DFT results

Crystal & Space group & System & observed & Functional & Remark & Top optical phonon [cm-1] \\
\hline
AgAs2In3S2 & P-4m2 & under an applied pressure of 4.5 GPa & - & DFT-HSE06 & without LO-TO splitting & 315 \\
VNbWC3 & I4mm & +0.5% uniaxial strain along [100] & - & DFT-PBEsol & without LO-TO splitting & 749 \\
Cs2HgSiSe4 & I-4 & on the lattice of Cs2HgGeSe4 & - & DFT-HSE06 & without LO-TO splitting & 397 \\
Al6As5Sb & Cm & same cell size and shape as Ga6SbAs5 & - & DFT-r2SCAN & without LO-TO splitting & 420 \\
ZrAuZn & I4mm & - & - & DFT-r2SCAN & without LO-TO splitting & 191 \\
Ga2LaNiZn & I-4m2 & - & - & MACE-MPA-0 (machine-learned potential) & without LO-TO splitting & 192 \\
InMnPd2 & Fm-3m & -0.75% isotropic strain within the (001) plane & - & DFT-HSE06 & without LO-TO splitting & 183 \\
C3NbSiW & P3m1 & +0.8% isotropic strain within the (10-10) plane & - & PET-OMat-S (machine-learned potential) & without LO-TO splitting & 704 \\
BaCu2P4 & I4/mmm & - & - & DFT-PBEsol & without LO-TO splitting & 480 \\
CaPb3Te4 & Cmmm & - & - & PET-MAD-S 1.6 (machine-learned potential) & without LO-TO splitting & 155 \\
delafossite AlCuO2 & R-3m & +3% isotropic strain within the (10-10) plane & unstrained AlCuO2 (rhombohedral delafossite, R-3m): highest zone-centre phonon = 767.2 cm⁻¹ (Raman spectroscopy) & DFT (LDA) & without LO-TO splitting & 712 \\
CuPd2Sc & P4/mmm & - & - & DFT-HSE06 & without LO-TO splitting & 221 \\
chalcopyrite AgGaS2 & - & -1.5% strain applied along the [001] axis & unstrained AgGaS2 (I-42d): highest zone-centre phonon = 368.3 cm⁻¹ (E(TO) mode) & PET-MAD-S 1.6 (machine-learned potential) & without LO-TO splitting & 349 \\
Au2LuO6Sc & P2/m & +4.5% (100) biaxial strain, out-of-plane dimension fixed & - & DFT-PBEsol & without LO-TO splitting & 684 \\
AlCu4Sc & F-43m & - & - & HSE12s & without LO-TO splitting & 316 \\
In2N4SnZn & I-4 & +6.75% [100]/[001] shear strain & - & N12 & without LO-TO splitting & 612 \\